Calculated properties

compound, space group, case, functional, remark, result, lab value
Ga2AlNAs2, #44, -, PET-OMat-S (machine-learned potential), -, E_f -0.30 eV/atom, -
Hf2ZrS3Se3, P3m1, "Cl substituting for S (site 3 of 3), 1 in 12", DFT (LDA), doubtful, M_tot per cell 0.000 Bohr magnetons; maximum atom-resolved spin moment 0.000 Bohr magnetons, -
ScInAl2N4, #74, "(1 1 0)-oriented surface, slab thickness = 10.8 Å", DFT-PBE, doubtful: it includes the strain energy of another functional's geometry, γ_surf 0.93 J m-2, -
2H-SiC, P63mc, "(10-10) surface, 13.3 Å film, hydrogen-capped", DFT-r2SCAN, -, valence band maximum below the vacuum level 5.11 eV, -
HfCoSi, F-43m, "(110) surface, 10.2 Å film", DFT-PBE, -, density of states N(E) averaged over approximately E_F ± 0.2 eV 0.872 states/eV per atom; maximum atom-resolved spin moment 0.000 Bohr magnetons, -
AgSe, -, "thin film exposing the (110) face, thickness ≈ 10 Å", optB88-vdW, -, work function Φ 6.04 eV, -
PbHgTe2, R3m, -, PET-OMat-S+D3(BJ) (machine-learned potential), -, frequency of the lowest Γ-point optical mode (negative values denote imaginary frequencies) 20.82 1/cm, -
NbWS2Te2, Cm, "sheet, 2 layers", rev-vdW-DF2, -, density of states N(E) averaged over approximately E_F ± 0.2 eV 0.745 states/eV per atom, -
InGaSe2, #123, -, DFT-PBEsol, -, density of states N(E) averaged over approximately E_F ± 0.4 eV 0.381 states/eV per atom, -
GaAlN2, #160, "(11-20)-oriented surface, slab thickness = 4.7 Å", HSE06@PBE, -, theoretical min. direct gap 2.545 eV, -
LaThZn, #46, -, DFT-PBEsol, -, "polycrystalline P-wave velocity 3.139 km/s; speed of sound (shear waves, polycrystal) 1.611 km/s; elastic-constant Debye temperature T_D 181.0 K", -
InTe, R3m, "sheet, 3 layers", SCAN, -, theoretical E_g 0.86 eV, "InTe (P63/mmc): band gap 2.1 eV (film, 1 layer, scanning tunnelling spectroscopy)"
gamma-indium monoselenide, #160, "freestanding sheet, 3-layer-thick film", PBE+D3(BJ), -, cleaving energy 0.32 J m-2, -
cesium hexafluorobismuthate, #148, -, DFT-r2SCAN, -, conduction-band effective mass 1.23 m_e, -
chromium(III) oxychloride, #59, "freestanding sheet, 1L nanosheet", vdW-DF-C09, -, E_vac − E_CBM 5.00 eV, -
hcp iron, -, "(11-20)-oriented surface, slab thickness = 6.1 Å", PW91, doubtful, density of states N(E) averaged over approximately E_F ± 0.2 eV 2.154 states/eV per atom, -
cubic CsHgCl3, #221, -, DFT-PBE, doubtful, "polycrystalline P-wave velocity 2.968 km/s; speed of sound (shear waves, polycrystal) 1.442 km/s; elastic-constant Debye temperature T_D 152.7 K", -
dititanium nitride, #141, -, PET-OMat-S (machine-learned potential), -, E_f -1.35 eV/atom, "Ti2N (P42/mnm): formation enthalpy -397.4 kJ/mol, or -1.373 eV/atom (handbook value quoted as experimental)"
NiAs-type chromium antimonide, -, "(11-20)-oriented surface, slab thickness = 8.0 Å", DFT-PBE, -, total magnetic moment per atom 1.50 μ_B/atom, -
tungsten disulfide, #194, "neutral Vac_W center, biaxial ε_∥ = -1.5% on (0001), 24 atoms/cell", PBE+D3(BJ), -, maximum atom-resolved spin moment 0.000 Bohr magnetons, -
Ga3Al2As4P, #8, -, PET-OMAD-S (machine-learned potential), -, volume 22.3 Å3/atom, -
body-centered cubic niobium, -, "(1 1 1)-oriented surface, slab thickness = 5.7 Å", DFT-PBE, doubtful: it includes the strain energy of another functional's geometry, γ_surf 2.38 J m-2, "Nb (Im-3m): mean surface energy 2.1 J/m² (high temperature, printed temperature unit doubtful)"
Hf2TiC3, #139, "(1 1 0)-oriented surface, slab thickness = 6.8 Å", DFT-PBEsol, -, density of states N(E) averaged over approximately E_F ± 0.2 eV 0.199 states/eV per atom, -
GeSnO4, #65, "(0 1 0)-oriented surface, slab thickness = 10.0 Å", vdW-DF, -, E_vac − E_CBM 6.21 eV, -